Calculated properties

| Formula | Symmetry | System | Theory | Remark | Volume [Å³/atom] | experimental value |
|---|---|---|---|---|---|---|
| Zn3S2Se | Imm2 | - | revPBE | - | 21.8 | - |
| RuCoNiSi6 (ruthenium cobalt nickel silicide) | P3m1 | P = 1.5 GPa | PBEsol | - | 13.4 | - |
| ZnCd3Se4 | P-43m | - | r2SCAN | - | 27.1 | - |
| Mn-Co-Ni compound MnCo4Ni3 | P-4m2 | uniaxial strain ε = -2% along [001] | MACE-MPA-0 (machine-learned potential) | - | 11.1 | - |
| cubic cadmium(II) telluride | - | (001)-plane biaxial strain: -2% | SevenNet-0 (machine-learned potential) | - | 36.0 | unstrained CdTe (F-43m): volume = 34.01 Å³/atom (diffraction) |
| Zr2FeBiTe2 (zirconium iron bismuth telluride) | P-4m2 | (001)-plane biaxial strain: -3% | MACE-MPA-0 (machine-learned potential) | - | 22.4 | - |
| HfTiSi2 (hafnium titanium silicide) | Pmn21 | (001)-plane biaxial strain: -0.75% | PET-OMAD-S (machine-learned potential) | - | 15.4 | - |
| NbSi5C3Ge3 | P3m1 | - | GFN1-xTB (tight binding) | - | 16.5 | - |
| HfWO5 (hafnium tungsten oxide) | I4mm | - | PBE | - | 19.6 | - |
| TiSiC2 | P3m1 | - | PBE | - | 11.8 | - |
| Hf3ZrO8 | P-4m2 | - | PBEsol | - | 10.9 | - |
| In3AlO6 (indium aluminum oxide) | R3 | (0001)-plane biaxial strain: -2.4% | PBEsol | - | 11.2 | - |
| CuMn4O8 (copper manganese oxide) | R-3m | - | PBEsol | - | 10.5 | - |
| Ti4Al2CN | P-3m1 | +0.75% biaxial strain in the (0001) plane | PBE | - | 13.8 | - |
| Ba2PCl | R-3m | - | PBE | - | 36.8 | volume = 35.15 Å³/atom (diffraction) |
| Ag-Cu-Sn compound AgCu2Sn | Pm | - | r2SCAN | - | 15.8 | - |
| Tl2Ba2CuO6 (TBCCO-2201) | I4/mmm | - | vdW-DF-C09 | - | 15.7 | Tl2Ba2CuO6 (Cmce): volume = 15.87 Å³/atom (diffraction) |
| Li-Zn compound Li3Zn | Fm-3m | - | MACE-MPA-0 (machine-learned potential) | - | 16.7 | - |
| C2Si3 | Cm | - | PET-MAD-S 1.6 (machine-learned potential) | - | 11.9 | - |
| MgCd2ZnS4 | I-4 | - | PBE | - | 23.7 | - |
| BaAl2ZrO6 (barium aluminum zirconium oxide) | R32 | - | r2SCAN | - | 10.8 | - |
| SnPdSe4 (tin palladium selenide) | P2/m | - | vdW-DF | doubtful: it relaxed to a cell whose proportions differ from the given one's by over 8% | 26.8 | - |
| SrCaNF | R3m | (0001)-plane biaxial strain: -0.5% | PET-MAD-S 1.6 (machine-learned potential) | - | 17.1 | - |
| Sn2HfRuO6 | P4/mmm | at 16 GPa | SevenNet-l3i5 (machine-learned potential) | - | 12.3 | - |
| Hf4CN3 | C2/m | initial space group C2/m, form 1 | r2SCAN | - | 11.7 | - |
| Sm-Co-Zn compound Sm2Co3Zn9 | Cmcm | - | PBE | - | 16.1 | - |
| Sc2InGaN4 (scandium indium gallium nitride) | P2/m | - | PET-MAD-S 1.6 (machine-learned potential) | - | 11.1 | - |
| calcite-type gallium orthoborate | - | - | MACE-MPA-0 (machine-learned potential) | - | 9.0 | volume = 8.53 Å³/atom (100 K, diffraction) |
| Mo3WSe2Te6 | P3m1 | uniaxial strain ε = +1.5% along [1-100] | rev-vdW-DF2 | - | 24.3 | - |
| CuIn2 | Amm2 | at 0.5 GPa | PBE | - | 22.8 | - |
| Pb2TiSnO6 (lead titanium tin oxide) | I4mm | (001)-plane biaxial strain: +0.5% | revPBE | - | 15.6 | - |
| FeNiSi2 (iron nickel silicide) | P21 | - | SevenNet-0 (machine-learned potential) | - | 11.2 | - |